We ran GGA-PBE on Zn3CdS4 [P-43m] and found that its volume is 21.5 Å3/atom.
When ScZn2Te3H [P-6m2] is calculated with SevenNet-l3i5 (machine-learned potential), the volume is 21.2 Å3/atom.
Experimentally, PbI2 (R-3m) has a volume of 41.84 Å³/atom (diffraction). We ran r²SCAN+rVV10 on 6R-lead(II) iodide [R-3m] and found that its volume is 42.6 Å3/atom.
We ran PET-MAD-S 1.6+D3(BJ) (machine-learned potential) on ordered In0.5Al0.5N [Cm] and found that its volume is 12.7 Å3/atom.
We ran GGA-PBEsol on Ga3AlSb4 [P3m1] and found that its volume is 28.7 Å3/atom.
When Ge5Si [Imm2] is calculated with r²SCAN, the volume is 22.3 Å3/atom.
When ordered Mg0.5Zn0.5Se [R3m] is calculated with DFT-LDA, the volume is 23.3 Å3/atom.
We ran GGA-PBEsol on PdPtGe [Pm] and found that its volume is 15.0 Å3/atom.
When PbGeSe2 [Pmc21] is calculated with DFT-LDA, the volume is 24.3 Å3/atom.
As measured, CrSi2 (P6422) has a volume of 12.02 Å³/atom (diffraction). We ran GGA-PBE on hexagonal chromium disilicide and found that its volume is 11.9 Å3/atom.
When IrPtGe2 [Pmc21] is calculated with GGA-PBE, the volume is 16.3 Å3/atom.
We ran GFN1-xTB (tight binding) on Ga2Al2NAs3 [Pm] and found that its volume is 20.0 Å3/atom.
Experimentally, GdNi5 (P6/mmm) has a volume of 13.76 Å³/atom (diffraction). When GdNi5 [P6/mmm] is calculated with MACE-MPA-0 (machine-learned potential), the volume is 13.8 Å3/atom.
When ZrTiSi2 [Pmc21] is calculated with GGA-PBEsol, the volume is 16.0 Å3/atom.
Experiment gives GdPt3 (Pm-3m) a volume of 17.12 Å³/atom (diffraction). We ran r²SCAN on GdPt3 [Pm-3m] and found that its volume is 17.5 Å3/atom.
When Al2InAs2Sb [I-4m2] is calculated with GGA-PBEsol, the volume is 26.7 Å3/atom.
When ordered Zn0.25Cd0.25Hg0.5S [P-42m] is calculated with GGA-PBEsol, the volume is 23.8 Å3/atom.
When CuRu [P4/mmm] is calculated with GGA-PBEsol, the volume is 12.6 Å3/atom.
In experiments on ZrV2 (Fd-3m), the volume is 17.01 Å³/atom (diffraction). We ran GGA-PBE on C15 ZrV2 [Fd-3m] and found that its volume is 16.6 Å3/atom.
When Ti4CN [I-4m2] is calculated with MACE-MPA-0 (machine-learned potential), the volume is 13.1 Å3/atom.
We ran GGA-PBEsol on ordered Mg0.5Cd0.5Te [P3m1] and found that its volume is 33.6 Å3/atom.
When ordered Sn0.5Ge0.5S2 [P2/m] is calculated with PBE+D3(BJ), the volume is 20.9 Å3/atom.
When W2MoGeSi5 [Cm] is calculated with MACE-MPA-0 (machine-learned potential), the volume is 13.8 Å3/atom.
When Ag9GaSn2 [P-3m1] is calculated with GGA-PBEsol, the volume is 17.6 Å3/atom.
When ordered K1.5Na0.5Ga3 [I4mm] is calculated with r²SCAN, the volume is 26.2 Å3/atom.
We ran PET-OMat-S (machine-learned potential) on Sn3PtS8 [R-3m] and found that its volume is 23.7 Å3/atom.
We ran optB88-vdW on ordered W0.25Mo0.75Se0.25S1.25Te0.5 [Pm] and found that its volume is 21.0 Å3/atom.
Measurements on CaCrO4 (I41/amd) find a volume of 13.89 Å³/atom (diffraction). We ran GGA-PBE on zircon-type calcium chromate and found that its volume is 14.1 Å3/atom.
When ordered Mg0.5Cd0.5S0.5Te0.5 [R3m] is calculated with DFT-LDA, the volume is 27.9 Å3/atom.
We ran PET-OMat-S+D3(BJ) (machine-learned potential) on WMoS4 [Cm] and found that its volume is 17.6 Å3/atom.
When lithium niobate-type zinc metagermanate is calculated with GGA-PBEsol, the volume is 9.6 Å3/atom.
When lanthanum yttrium oxide [C2/m] is calculated with GGA-PBEsol, the volume is 14.7 Å3/atom.